zinc-blende Si₀.₅Ge₀.₅(110) surface, 5.9 Å film, hydrogen-capped | DFT (PBE) | E_vac − E_VBM 4.75 eV
zinc-blende SnC(110) surface, 9.0 Å film, hydrogen-capped | HSE06@PBE | E_vac − E_VBM 4.94 eV
rutile TiO2 in P42/mnm, (110) surface, 16.2 Å film | r²SCAN+rVV10 | E_vac − E_VBM 7.62 eV [observed: ionisation energy 7.67 eV (single crystal, (110) face, UPS work function plus XPS valence-band edge)]
Al2TeSe, sheet | WC (remark: doubtful) | E_vac − E_VBM 5.05 eV
ordered Ge₀.₅Si₀.₅O₂(100) surface in Cmmm, 9.1 Å film | WC | E_vac − E_VBM 7.76 eV
MgLa2TiO6 in P21/c, (010) surface, 5.6 Å film | revPBE | E_vac − E_VBM 4.96 eV
PbSe in Cmcm, two-dimensional (2D) nanosheet, 4 layers | DFT-LDA | E_vac − E_VBM 4.71 eV
CuPt-ordered GaP₀.₅As₀.₅(11-20) surface, 8.0 Å film | HSE06@PBE | E_vac − E_VBM 5.52 eV